Benchmark for Pb3GeO5 (P21)

Volume. Experiment gives 16.69 Å³/atom (diffraction). Calculations give 16.72 Å³/atom with PBEsol, 17.24 Å³/atom with r²SCAN, 17.21 Å³/atom with r2SCANh, 17.92 Å³/atom with HSE06, 18.4 Å³/atom with PBE, 16.79 Å³/atom with HSEsol and 16.55 Å³/atom with r2SCAN+rVV10.